Calculated properties

With optB88-vdW, we obtain for perovskite samarium scandium oxide a mean atomic volume of 12.8 Å³ per atom. As measured, it has a volume of 12.70 Å³/atom (diffraction). Calculations on NASICON-type RbTi$_{2}$(PO$_{4}$)$_{3}$ with vdW-DF3-opt2 yield a mean atomic volume of 13.3 Å³ per atom. When RbTi2(PO4)3 (R-3c) is measured, the volume is 12.97 Å³/atom (295 K, diffraction).